DFT results

Task: estimate the r2SCAN result for B$_3$Ca$_4$LaO$_{10}$ (Cm).
Answer: bulk modulus 103 GPa

Experiment gives AlN (P63mc) a bulk modulus of 210 GPa (wurtzite, 300 K).
Task: estimate the PET-OMAD, Reuss's bound at 300 K, on a structure that the potential relaxed and DFT didn't result for wurtzite AlN.
Answer: bulk modulus 187 GPa

In experiments on ClK (Fm-3m), the bulk modulus is 17.35 GPa (295 K).
Q: What does r2SCAN give for rock-salt ClK (Fm$\bar{3}$m)?
A: The bulk modulus is 19 GPa.

Experimentally, BN (F-43m) has a bulk modulus of 369 GPa (cubic).
Task: estimate the HSEsol result for BN (F-43m).
Answer: bulk modulus 413 GPa

When ZnGeP2 (I-42d) is measured, the bulk modulus is 79 GPa (energy-dispersive x-ray diffraction in a diamond anvil cell).
Q: What does PBE0 give for chalcopyrite ZnGeP2 (I-42d)?
A: The bulk modulus is 84 GPa.

Measurements on AlHO2 (Pnma) find a bulk modulus of 145.3 GPa (ultrasonics by Haussühl).
Task: estimate the rVV10 result for α-AlHO$_2$.
Answer: bulk modulus 147 GPa

Task: estimate the revPBE+D3 result for beta-GaLiO$_2$.
Answer: bulk modulus 92 GPa

In experiments on Nb (Im-3m), the bulk modulus is 169 GPa (bcc).
Task: estimate the LAK result for Nb (Im$\bar{3}$m).
Answer: bulk modulus 160 GPa